Computed values

When the (0 1 0) surface plane of ScCu$_{3}$In$_{2}$O$_{6}$ [C2/m, No. 12] (14.8 Å film) is calculated with PBEsol, the theoretical VBM–CBM gap is 0.69 eV.
When TiN is calculated with PBE, the density of electronic states g(E) within roughly 0.2 eV on either side of the Fermi level is 0.396 states/eV per atom and the mean carrier speed at the Fermi energy is 7.404 10⁵ m/s.
When nitrogen at the oxygen position (4-fold site) in m-HfO$_{2}$ (6.25% N) is calculated with PBEsol, the total spin magnetic moment of the cell is 0.999 μB and the maximum atom-resolved spin moment is 0.411 μB.
We ran PBE on Zn4CdS4Se [Cm] and found that its hole effective mass (harmonic mean over directions) is 0.359 m_e and its formation energy referenced to the Imm2 phases of Cd$_{5}$S$_{4}$Se and Zn$_{5}$S$_{4}$Se is 7.935 meV per atom.
When CuAu-ordered AlGaN2 [P-4m2] is calculated with PW91, the theoretical VBM–CBM gap is 2.67 eV.
We ran PBE+D3(BJ) on the (11-20) surface plane of ordered Cd$_{0.5}$Zn$_{0.5}$Te [P3m1, No. 156] (6.8 Å film) (remark: doubtful: it includes the strain energy of another functional's geometry) and found that its surface formation energy is 0.36 J/m2.
We ran PBE on bismuth at the niobium position (next to 3 C and 2 N) in Nb$_{3}$VC$_{2}$N$_{2}$ [P-6m2, No. 187] (16.7% Bi) and found that its mean distance between the dopant and its 5 nearest neighbours is 2.805 angstrom and its volume change per atom is 15.22 %.
When a neutral tellurium-site vacancy (site 2 of 3) in MoVSTe$_{3}$ [P3m1, No. 156] (24-atom cell, from the pure elements) is calculated with PET-OMat-S (machine-learned potential) (remark: doubtful: it includes the strain energy of another functional's geometry), the defect formation enthalpy ΔH$_{f}$ is 0.85 eV.
When the (110) surface of CaV2O6 [C2/m] (6.8 Å film) is calculated with CHGNet 0.3.0 (machine-learned potential), the surface formation energy is 0.28 J/m2.
We ran r2SCAN on the (0 1 0) surface plane of ScTaO$_{4}$ [P-1, No. 2] (15.3 Å film) and found that its VBM depth below vacuum is 3.77 eV.
When hafnium at the zirconium position in La$_{2}$Zr$_{2}$O$_{7}$ [Fd-3m, No. 227] (1 in 8) is calculated with PBEsol, the lattice parameter a is 10.73 angstrom, the mean distance between the dopant and its 6 nearest neighbours is 2.078 angstrom and the volume change per atom is -0.178 %.
We ran PBE0@PBE on Pb2SSe [R-3m] and found that its theoretical VBM–CBM gap is 1.37 eV. As measured, PbS0.5Se0.5 (alloy, Fm-3m) has a band gap of 0.33 eV (300 K).
When an indium substitutional on zinc (In$_{\mathrm{Zn}}$) in rhombohedral ordered Mg$_{0.5}$Zn$_{0.5}$Sn$_{0.5}$Ge$_{0.5}$O$_3$ [R3, rhombohedral] (1 in 4) is calculated with r²SCAN+rVV10, the substitutional energy is 1.59 eV.
We ran LDA on omega-phase Ti and found that its density of electronic states g(E) within roughly 0.2 eV on either side of the Fermi level is 0.992 states/eV per atom and its mean carrier speed at the Fermi energy is 2.322 10⁵ m/s.
When the (110) surface of Cs2PdF6 [Fm-3m] (9.5 Å film) is calculated with PBE, the EA is 5.08 eV.
We ran PBE on TaC [P63mc] and found that its density of electronic states g(E) within roughly 0.4 eV on either side of the Fermi level is 0.422 states/eV per atom.